| formula | space group | case | method | remark | result | lab value |
|---|---|---|---|---|---|---|
| Au6In3Sb2 | P21/c | (001) surface, 4.9 Å film | r²SCAN | doubtful: the cells may differ in a second way, such as a distortion that only some of them made, so their differences needn't come from the stated change | mean density of states in a window of roughly ±0.2 eV centred on EF 0.316 states/eV per atom | - |
| AlGaZr | Pnma | - | HSE06 | - | mean density of states in a window of roughly ±0.4 eV centred on EF 0.217 states/eV per atom | - |
| Bi₂CoHf₄ | I4/mcm | - | HSE06 | - | mean density of states in a window of roughly ±0.4 eV centred on EF 0.489 states/eV per atom | - |
| VSnS4 | Pmn21 | - | optB86b-vdW | - | mean density of states in a window of roughly ±0.4 eV centred on EF 0.489 states/eV per atom; degree of spin polarisation around EF 59.06 %; largest local magnetic moment (spin contribution) 0.874 Bohr magnetons | - |
| Mo₂VTi₂(0001) | R3̄m | d_slab = 9.0 Å | r2SCAN+SOC | - | work function φ 3.49 eV | - |
| wolframite-type MgMoO4 | P2/c | Na substituting for Mo, 1 in 4 | HSE06 | - | theoretical largest energy gap near the Fermi level 2.640 eV; theoretical E_LUMO − E_HOMO 2.640 eV; net spin magnetisation per cell 5 Bohr magnetons; largest local magnetic moment (spin contribution) 0.869 Bohr magnetons | undoped MgMoO4 (C2/m): band gap = 4.97 eV (single crystal, optical absorption edge) |
| AuCsSe₃(001) | C2/c | d_slab = 14.1 Å | BLYP | doubtful: it includes the strain energy of another functional's geometry | surface energy σ 0.06 J m-2 | - |
| Ga₂Zr₈BC | P422 | - | HSE06 | doubtful: it includes the strain energy of another functional's geometry | E_form -0.38 eV/atom | - |